Pb7S4Se3 in P1, Te substituting for Se (site 2 of 3), 1 in 6 by HSEsol => calculated maximum gap around the Fermi energy 0.507 eV, calculated ε(lowest unoccupied) − ε(highest occupied) 0.507 eV
CuAl8 in I4/mmm by r²SCAN => average volume per atom 15.4 Å^3/atom
La2RhAs2 in P63/mmc, (11-20) surface, 6.4 Å film by r²SCAN => density of states within about 0.2 eV of the Fermi energy 0.814 states/eV per atom
beta-silver aluminium oxide, point defect P_{O} (3-fold site), substituted fraction x = 1/16 by r²SCAN+D3(BJ)-ATM (remark: doubtful) => calculated maximum gap around the Fermi energy 0.354 eV; vs measured: undoped AgAlO2 (Pna21): band gap = 2.95 eV (powder)
Ga2V6C in I4/mmm, tetragonal, neutral point defect Vac_{V} (14-fold site), periodic cell with 36 atoms by r²SCAN (remark: doubtful: the result may have an error that comes from the set-up or the analysis) => mean outward relaxation of the nearest neighbours around the defect -0.168 Å
GaInNb4C2 in P-6m2, hexagonal, neutral point defect V_{In}, vs. pure elements, 32 atoms/cell by GGA-PBEsol => E_f 2.40 eV
Ga3ZnCo4 in R-3m, rhombohedral by GGA-PBEsol => C33 375.6 GPa, C44 86.41 GPa, ν_VRH 0.288, longitudinal wave speed cL in a polycrystal 5.958 km s⁻¹, vt (polycrystal) 3.251 km s⁻¹, elastic-constant Debye temperature TD 479.9 K
zircon-type ScVO4 in I41/amd, Te substituting for V, 1 in 8 by TASK => net spin magnetisation per cell 1 Bohr magnetons, max. atomic spin moment ms 0.154 Bohr magnetons
(11-20) Ga4InP5 surface in R3m, rhombohedral, t_film = 3.9 Å by HISS => calculated electronic band gap 2.83 eV
CaRhSiN in P4/nmm, (100) surface, 5.8 Å film by HISS+SOC => work function Φ 3.66 eV
ZrSb in Cmcm, orthorhombic by r²SCAN+SOC => density of states within about 0.4 eV of the Fermi energy 0.573 states/eV per atom
Sr6RhSb2, (10-10) film, about 8 Å thick (on the ordered crystal's own axes), with Na for the outermost Sr by HSE06 => calculated electronic band gap 0.00 eV
LaYO3 in P3m1 by r²SCAN => calculated maximum gap around the Fermi energy 4.478 eV, calculated ε(lowest unoccupied) − ε(highest occupied) 4.478 eV
Sc2Fe3Si in P63/mmc, (10-10) surface, 12.7 Å film by GGA-PBEsol => density of states within about 0.2 eV of the Fermi energy 0.914 states/eV per atom, spin polarisation of the electronic states near the Fermi level -9.26 %, max. atomic spin moment ms 2.175 Bohr magnetons
VNICl3, point defect S_{Cl} (site 3 of 3) in a sheet, 5.56% S substitution by optPBE-vdW (remark: doubtful) => IP 6.71 eV
Sn3TaS8 in P2/m, monoclinic, point defect P_{S} (site 1 of 4), substituted fraction x = 1/16 by r²SCAN+D3(BJ) => substitution energy 2.24 eV
MnCa2I6, neutral point defect V_{Mn} in a sheet, periodic cell with 36 atoms by HSE06 => calculated maximum gap around the Fermi energy 4.020 eV, calculated ε(lowest unoccupied) − ε(highest occupied) 0.100 eV, net spin magnetisation per cell 13 Bohr magnetons, max. atomic spin moment ms 4.648 Bohr magnetons
Ga2SeS in R3m, rhombohedral, sheet, 3-layer by HSE06@PBE => calculated electronic band gap 2.25 eV
MoTa7 in P-1, triclinic, neutral point defect Mo_{Ta} (next to 8 Ta), Ta-rich case, periodic cell with 32 atoms by HSE06 (remark: doubtful: it includes the strain energy of another functional's geometry) => E_f -0.07 eV
(100) Ga2Ca8Si surface in C2/m, monoclinic, t_film = 8.5 Å by r²SCAN => avg. NN distance rNN 3.008 Å, z_max − z_min of the slab's atomic positions 8.476 Å, shortest interatomic distance 2.924 Å
(010) Sc3AsTe surface in P2_1/m, monoclinic, t_film = 5.9 Å by LDA => density of states within about 0.2 eV of the Fermi energy 1.187 states/eV per atom
InSbSeTe2, neutral Te vacancy (next to 3 In) in a sheet, 35-atom cell by EV93 (remark: doubtful) => IP 4.09 eV
Sn2AgAu7Sb2 in C2/m, monoclinic, point defect Ge_{Sn}, substituted fraction x = 1/8 by HSE06 => density of states within about 0.4 eV of the Fermi energy 0.311 states/eV per atom
ZnPt3Sr2Ge4 in C222, orthorhombic, point defect Sn_{Ge} (site 3 of 3), substituted fraction x = 1/12 by HSE06 => density of states within about 0.4 eV of the Fermi energy 0.326 states/eV per atom